Computed values

* hafnium titanium molybdenum nitride Hf$_2$TiMoN$_2$ (Amm2, No. 38): r²SCAN a 3.160 Å, cell parameter along the b axis 7.483 Å, unit-cell edge length c 6.961 Å, D$_{calc}$ 10.67 g/cm³, mean nearest-neighbour distance 2.096 Å
* C$_6$H$_4$ClNO (P2$_1$, No. 4), pressure: 0.5 GPa: r2SCAN+D3(BJ) a 6.609 Å, cell parameter along the b axis 3.785 Å, unit-cell edge length c 11.47 Å, D$_{calc}$ 1.688 g/cm³, mean nearest-neighbour distance 1.200 Å, shortest H–X distance (X in the first shell) 1.079 Å
* barium iron tantalate (P4/mmm, No. 123), (001) in-plane biaxial strain of -0.8%: r²SCAN (remark: not the ground state) a 3.992 Å, unit-cell edge length c 8.389 Å, D$_{calc}$ 7.545 g/cm³, mean nearest-neighbour distance 2.141 Å, shortest Fe–X distance (X in the first shell) 1.996 Å, first-shell Fe bond distance (max.) 2.223 Å
* Ti3VO8 (Immm), +0.75% biaxial strain in the (100) plane: r²SCAN a 5.889 Å, cell parameter along the b axis 6.491 Å, unit-cell edge length c 6.524 Å, D$_{calc}$ 4.295 g/cm³, mean nearest-neighbour distance 1.940 Å, shortest O–X distance (X in the first shell) 1.932 Å
* barium copper silver oxide Ba$_2$CuAg$_3$O$_4$ (C2/m, No. 12), (001) in-plane biaxial strain of -1.2%: r²SCAN a 11.77 Å, cell parameter along the b axis 5.857 Å, unit-cell edge length c 5.756 Å, D$_{calc}$ 6.757 g/cm³, mean nearest-neighbour distance 2.091 Å, shortest Ba–X distance (X in the first shell) 2.536 Å
* In3Ga5Se5S3 (P3m1): HSE06+D3 a 3.796 Å, unit-cell edge length c 32.89 Å, D$_{calc}$ 4.792 g/cm³, mean nearest-neighbour distance 2.478 Å, shortest S–X distance (X in the first shell) 2.393 Å, first-shell S bond distance (max.) 2.497 Å
* titanium ruthenium germanide TiRu$_4$Ge$_3$ (Pmmm, No. 47): r²SCAN a 3.052 Å, cell parameter along the b axis 4.235 Å, unit-cell edge length c 8.530 Å, D$_{calc}$ 10.09 g/cm³, mean nearest-neighbour distance 2.601 Å
* C$_8$H$_{10}$ (P2$_1$/c, No. 14), pressure: 3 GPa: HSE06+D3 a 5.173 Å, cell parameter along the b axis 13.53 Å, unit-cell edge length c 8.404 Å, D$_{calc}$ 1.340 g/cm³, mean nearest-neighbour distance 1.101 Å, shortest H–X distance (X in the first shell) 1.078 Å; vs lab value: C8H10 (P21/c): a = 5.614, b = 14.97 Å (160 K, X-ray diffraction, on the paper's own axes)
* Sn2Pb4Co4Dy (I-42m): PBE a 6.777 Å, unit-cell edge length c 9.851 Å
* calcium iron nickel carbide Ca$_4$FeNi$_2$C$_5$ (C2/m, No. 12): PBEsol (remark: not the ground state) a 10.98 Å, cell parameter along the b axis 3.734 Å, unit-cell edge length c 9.705 Å, D$_{calc}$ 3.561 g/cm³, mean nearest-neighbour distance 1.881 Å, conventional unit cell angle β 112.7 °
* C$_7$H$_8$N$_4$S (P2$_1$, No. 4): HSE06+D3 a 4.441 Å, cell parameter along the b axis 5.284 Å, unit-cell edge length c 17.39 Å, D$_{calc}$ 1.471 g/cm³, mean nearest-neighbour distance 1.188 Å, conventional unit cell angle β 94.09 °
* TaMnRh6 (P4/mmm): r²SCAN a 5.439 Å, unit-cell edge length c 3.839 Å, D$_{calc}$ 12.48 g/cm³, mean nearest-neighbour distance 2.713 Å
* strontium cobalt niobium oxide Sr$_3$CoNbO$_7$ (Aea2, No. 41): PBE+U a 5.539 Å, cell parameter along the b axis 5.538 Å, unit-cell edge length c 21.79 Å
* strontium gold bismuth oxide Sr$_2$AuBiO$_6$ (C2/m, No. 12): r²SCAN a 11.38 Å, cell parameter along the b axis 5.598 Å, unit-cell edge length c 5.162 Å, D$_{calc}$ 7.389 g/cm³, mean nearest-neighbour distance 2.101 Å, conventional unit cell angle β 112.3 °
* Ge$_7$Si (P$\bar{4}$m2, No. 115), (001) in-plane biaxial strain of -2.4%: r²SCAN a 3.898 Å, unit-cell edge length c 11.44 Å, D$_{calc}$ 5.126 g/cm³, mean nearest-neighbour distance 2.412 Å, shortest Si–X distance (X in the first shell) 2.390 Å, first-shell Si bond distance (max.) 2.390 Å
* indium gallium aluminum nitride In$_4$GaAlN$_6$ (P3, No. 143): r²SCAN a 5.902 Å, unit-cell edge length c 5.538 Å, D$_{calc}$ 6.362 g/cm³, mean nearest-neighbour distance 2.006 Å, shortest Al–X distance (X in the first shell) 1.873 Å, first-shell Al bond distance (max.) 1.939 Å